Computed values

SCAN gives L21 TiCu$_{2}$In a V/N of 14.7 Å^3/atom. In experiments on it, the volume is 15.05 Å³/atom (diffraction).
DFT-HSE06 predicts that Mn$_{4}$C$_{5}$ (No. 87) has an enthalpy of formation of 1.02 eV per atom.
DFT-PBEsol predicts that WVSiGe (No. 25) has a lowest zone-centre optic mode frequency (negative when imaginary) of 82.62 cm^-1, an electron-phonon interaction constant lambda of 0.427 and an electron MFP at 300 K of 5.324 nm.
DFT (LDA) predicts that ScIn$_{2}$Ga$_{2}$N$_{5}$ (No. 160) has a theoretical bandgap of 0.62 eV.
DFT-PBEsol gives Zr$_{3}$TiPb$_{2}$O$_{4}$ (No. 38) (remark: doubtful) a K$_{0}$ of 107 GPa.
DFT-PBEsol gives BaAuZn$_{3}$ (No. 107) a lowest zone-centre optic mode frequency (negative when imaginary) of 58.61 cm^-1.
DFT (LDA) gives HfPb2GeO8 (Imm2) (remark: doubtful: the gap is so narrow that the bands may be inverted) an electron effective mass m* of 0.17 mₑ.
DFT-r2SCAN predicts that Sc$_{2}$ZrN$_{2}$ (No. 71) has an enthalpy of formation of -1.70 eV per atom.
DFT-PBEsol gives B$_{2}$AsP (No. 156) (3 + 3 superlattice) a V/N of 12.5 Å^3/atom.
DFT-PBEsol gives W$_{3}$NbC$_{4}$ (No. 38) a K$_{0}$ of 374 GPa.
r²SCAN+D4 predicts that Cd$_{7}$S$_{4}$Se$_{3}$ (No. 160) has an electron effective mass m* of 0.13 mₑ.
DFT-PBEsol predicts that Be2Zn2TeSe3 (Pm) (+2% biaxial strain in the (100) plane) has a V/N of 21.4 Å^3/atom.